Compound; Space group; Case; experiment; Theory; Result
ordered Ge₁.₅Si₁.₅N₄; Pm; -; -; GGA-PBE; "a-axis lattice constant 7.895 Å; b lattice parameter 3.026 Å; c lattice constant 7.923 Å"
Zr3GeO8; Cmmm; Cl substituting for O (site 2 of 3), 1 in 16; -; GGA-PBEsol; "a-axis lattice constant 6.666 Å; b lattice parameter 6.982 Å; c lattice constant 6.417 Å; mean distance between the dopant and its 3 nearest neighbours 2.479 Å; change in average atomic volume 4.772 %"
Si2GeSn; P3m1; -; -; GGA-PBE; "a-axis lattice constant 4.114 Å; c lattice constant 6.795 Å"
Zr₂As₃Se; P4mm; Se-site S (S_{Se}), site fraction 1/4; -; r²SCAN; "a-axis lattice constant 3.800 Å; c lattice constant 8.057 Å; mean distance between the dopant and its 5 nearest neighbours 2.798 Å; change in average atomic volume -0.820 %"
AlCu; R3̄m; Cu-site Pd (Pd_{Cu}), site fraction 1/16; -; GGA-PBEsol; "a-axis lattice constant 2.754 Å; c lattice constant 12.23 Å; mean distance between the dopant and its 12 nearest neighbours 2.693 Å; change in average atomic volume 0.328 %"
RuRhAl₂; P4/mmm; Rh-site Pd (Pd_{Rh}), site fraction 1/8; -; GGA-PBEsol; "a-axis lattice constant 4.193 Å; c lattice constant 2.994 Å; mean distance between the dopant and its 8 nearest neighbours 2.609 Å; change in average atomic volume 0.292 %"
LiCdPO₄; C2; Cd-site Hg (Hg_{Cd}), (110)-oriented, in-plane biaxial strain of +1.6%, 1 of 5 sites doped; -; GGA-PBE; "a-axis lattice constant 7.029 Å; b lattice parameter 7.728 Å; c lattice constant 5.043 Å; mean distance between the dopant and its 4 nearest neighbours 2.296 Å; change in average atomic volume 0.377 %"
ordered Ga₀.₇₅Al₀.₂₅N; P3m1; Al-site Zn (Zn_{Al}), (0001)-oriented, in-plane biaxial strain of +3%, 1 of 4 sites doped; -; GGA-PBEsol; "a-axis lattice constant 3.260 Å; c lattice constant 10.16 Å; mean distance between the dopant and its 4 nearest neighbours 2.039 Å; change in average atomic volume 0.369 %"
ZrTiS₂Se₂; P3m1; with -3% equibiaxial strain applied parallel to (0001); -; PBE+D3(BJ); "a-axis lattice constant 3.456 Å; c lattice constant 11.77 Å"
TiCuAl₂; Imm2; -; -; GGA-PBE; "a-axis lattice constant 2.739 Å; b lattice parameter 8.871 Å; c lattice constant 4.969 Å; mass per unit volume 4.549 g/cc; average nearest-neighbor distance ⟨dNN⟩ 2.658 Å; closest atom–atom distance 2.631 Å"
ilmenite-type LiNbO₃; -; -; "a = 5.212, c = 14.356 Å (diffraction); LiNbO3 (trigonal 3m, R3c): density 4.64 g/cm³ (single crystal)"; GGA-PBEsol; "a-axis lattice constant 5.192 Å; c lattice constant 14.15 Å; mass per unit volume 4.458 g/cc; average nearest-neighbor distance ⟨dNN⟩ 1.936 Å; avg. distance from Nb to its 6 NNs 2.003 Å"
ZrSnTe₄; P3̄m1; Sn-site Nb (Nb_{Sn}), site fraction 1/4; -; PBE+D3(BJ); "a-axis lattice constant 3.986 Å; c lattice constant 12.89 Å; mean distance between the dopant and its 6 nearest neighbours 2.786 Å; change in average atomic volume -1.159 %"